compound	space group	case	measured	theory	remark	result
monoclinic WBaO3F2	P2_1, No. 4	gap: HSE06, wavelength: 355, thickness: 500	-	r2SCAN with independent particles and HSE06's gap, at 355 nm	-	index of refraction at λ = 355 nm (if hν is below the direct bandgap) 1.90; refractive-index anisotropy Δn at 355 nm (when below the direct energy gap) 0.152
cubic As4S3	P2_13, No. 198	-	As4S3 (Pnma): volume = 26.08 Å³/atom (diffraction)	r2SCAN+rVV10	-	average volume per atom 27.9 Å³ per atom
Ca4Y2Pb2CO	P4/mmm	(001) surface	-	r²SCAN	-	surface energy σ 0.92 J/m²
hexagonal Sn2Rh3Sb	P-62m, No. 189	-	-	GGA-PBEsol	-	bulk modulus K 146 GPa
(100) orthorhombic Al3Pd5 surface	Pbam, No. 55	-	-	r²SCAN	-	vacuum work function 4.47 eV
monoclinic Pt4TiZr2Hf	Pm, No. 6	-	-	r²SCAN	-	shear elastic modulus 57 GPa; E-modulus 155 GPa
Sr2AgHg2V3O12	I41/acd	(001) surface	-	r²SCAN	may be polar	surface energy σ 0.72 J/m²
orthorhombic PtPdSe2	Pmmm, No. 47	carriers: both	-	HSE	-	HSE06 minimum same-k energy spacing from the lowest conduction band to the next near the conduction band minimum (up to 5 eV) 1.96 eV; HSE06 hole effective mass along the lightest direction 0.31 m_e; largest eigenvalue of the HSE06 hole effective mass tensor 0.81 m_e; assured hole density-of-states effective mass (HSE06) 0.54 m_e; HSE06 hole complexity factor 1.1; assured Nv*K* for holes (HSE06) 1.1
cubic Zn2SiF6	Pa-3, No. 205	-	-	HSE	with a line 90% as strong at 158 cm⁻¹	position of the strongest Raman peak (HSE06) 72 1/cm
hexagonal Ta3LaO6	P6_322, No. 182	gap: HSE06, wavelength: 589, thickness: 500	-	r²SCAN	-	theoretical Kane parameter Ep for the transition across the lowest direct bandgap 0.03 eV
monoclinic V2Cu2O7	P2_1/c, No. 14	-	V2Cu2O7 (β (ziesite), C2/c): density = 3.86 g/cm³ (measured specific gravity, synthetic)	r2SCAN+U	-	calculated density 4.21 g cm⁻³; signed distance to the hull of all other phases (positive above) 18 meV/atom
triclinic GeTe2Se2S6O18F6	P-1, No. 2	-	-	r2SCAN+D4	-	E_f -1.37 eV per atom
Re2IrAl2	I4/mmm	-	-	r²SCAN	-	average volume per atom 13.8 Å³ per atom
monoclinic TaOBr3	P2_1/m, No. 11	-	-	r2SCAN+rVV10	-	shear elastic modulus 15 GPa; E-modulus 38 GPa
CaPdO3	Cmcm	-	-	r2SCAN, at 300 K with vibrations	-	equilibrium volume at 300 K (r2SCAN + phonons) 11.35 Å³ per atom
SrLaNbVO6	P21	-	-	r²SCAN	-	calculated density 6.17 g cm⁻³; signed distance to the hull of all other phases (positive above) 23 meV/atom; cohesion energy 6.57 eV per atom; DOS at the Fermi level 0.23 per eV per atom
monoclinic ThCN	C2/m, No. 12	gap: G0W0, wavelength: 193, period: 100, width: 30, height: 150	-	Meep, on r2SCAN with the gap of G0W0 from r2SCAN	-	wire grid polariser extinction ratio (ER) at 193 nm 29.1 dB; wire grid polariser transmission at 193 nm 27 %
tetragonal AlZnCs2As2I	I-4m2, No. 119	-	-	r²SCAN	-	net magnetic moment μ 0.00 μ_B/atom
Mg7Ga3Sb3S7	Pmm2	-	-	r²SCAN	-	E_f -1.16 eV per atom
HgSi3C3	Pm-3n	-	-	r²SCAN	-	theoretical energy band gap 1.00 eV
rhombohedral SnNaCl3	R3c, No. 161	-	-	r2SCAN+rVV10	-	static dielectric constant ε0 9.8
cubic ScY3O6	Ia-3, No. 206	-	-	harmonic phonons in HSE06 (as a correction to r2SCAN's)	-	average phonon frequency (HSE06) 333 1/cm; zero-point vibrational energy calculated with HSE06 62.0 meV/atom; minimum HSE06 phonon frequency at q-points that double the primitive cell (imaginary shown as negative) 78 1/cm; highest HSE06 phonon frequency 635 1/cm
(0001) trigonal Sb4Te5 surface	P-3m1, No. 164	-	-	r2SCAN+rVV10	-	surface energy σ 0.20 J/m²
MgCo2TiO6	R3	-	-	r2SCAN+U	-	E_f -2.15 eV per atom